{"formula": "HfZrVTe6", "sg": "P3m1", "xc": "optB88-vdW", "magnetic moment [Bohr magnetons per atom]": 0.1}
{"formula": "ScNbB2", "sg": "Pmc2_1", "xc": "r2SCAN", "atomic volume [Å^3/atom]": 12}
{"formula": "ZrO2", "sg": "P42/nmc", "xc": "PBEsol", "remark": "doubtful", "hole effective mass mh* harmonically averaged over directions [m_0]": 1.575}
{"formula": "magnesium silicon diphosphide", "sg": "Pna2_1", "xc": "PBEsol", "atomic volume [Å^3/atom]": 21, "observed": "MgSiP2 (I-42d): volume 20.65 Å³/atom (diffraction)"}